First-principles data

Formula  Space group  System  Method  Remark  Highest Γ-point phonon frequency [1/cm]  measured
Al2Ru  Fddd, No. 70  +1.5% uniaxial deformation along [010]  HSE  without LO-TO splitting  481  -
HgPbS2  Cm, No. 8  -  PET-OMat-S (machine-learned potential)  without LO-TO splitting  256  -
BaSnSeO6  P312  -  r2SCAN+D3(BJ)  without LO-TO splitting  680  -
BeCaP4SiSn  I-4, No. 82  -  GGA-PBEsol  without LO-TO splitting  478  -
FeZn5  R32, No. 155  -  r²SCAN  not the ground state; without LO-TO splitting  235  -
Ga2PSb  R3m  -2.4% biaxial strain in the (0001) plane  GGA-PBEsol  without LO-TO splitting  357  -
GaPtSc  P-6m2, No. 187  -  HSEsol+SOC  without LO-TO splitting  248  -
Be2Br6CsK  Cm, No. 8  -1.5% equibiaxial strain in (100)  r²SCAN  without LO-TO splitting  546  -
Al4As2PSb  R3m, No. 160  -  r²SCAN  without LO-TO splitting  433  -
CoITe  Pmmn, No. 59  +2.4% [100] uniaxial strain, lateral dimensions fixed  rVV10  without LO-TO splitting  224  -
Ge2HfV2Zr  I4mm, No. 107  -  MACE-MPA-0 (machine-learned potential)  without LO-TO splitting  278  -
MgHf4InC2  P-6m2  -  GGA-PBEsol  without LO-TO splitting  609  -
Ag2TlBiCl6  R3  +3% biaxial strain in the (0001) plane, other dimensions held  r²SCAN  without LO-TO splitting  248  -
L12 MnPt3  -  -1.6% equibiaxial strain in (110)  r²SCAN  without LO-TO splitting  224  -
ordered HgS0.8Te0.2  I-4m2, No. 119  cell parameters taken from Cd5S4Te  r²SCAN  without LO-TO splitting  265  -
rhombohedral Se  R-3  at 4 GPa  HSE06+D3  without LO-TO splitting  259  Se (chain-structured selenium, P3121) at ambient pressure: highest zone-centre phonon = 236 cm⁻¹ (powder, Raman spectroscopy)
SZn  R3m, No. 160  cell parameters taken from ZnSe  GGA-PBEsol  without LO-TO splitting  275  unstrained SZn (F-43m): highest zone-centre phonon = 277 cm⁻¹ (Raman scattering at room temperature)
MgBe2ZnS4  P-42m  +2% biaxial strain in the (001) plane  GGA-PBEsol  without LO-TO splitting  540  -
AlAs4B3  R3m, No. 160  under 5 GPa  PET-MAD-S 1.6 (machine-learned potential)  without LO-TO splitting  698  -
Hf2NbCN2  Imm2  -  GGA-PBEsol  without LO-TO splitting  652  -
S2Se2Sn3Te2  P3m1, No. 156  -  rVV10  without LO-TO splitting  267  -
AsO4Rb2Tl  Imm2, No. 44  -  r²SCAN  without LO-TO splitting  806  -
O8Sn3Zr  Pmmm, No. 47  -  GGA-PBEsol  without LO-TO splitting  752  -
SiTa2  I4/mcm, No. 140  +3% equibiaxial strain in (001)  HSE  without LO-TO splitting  465  -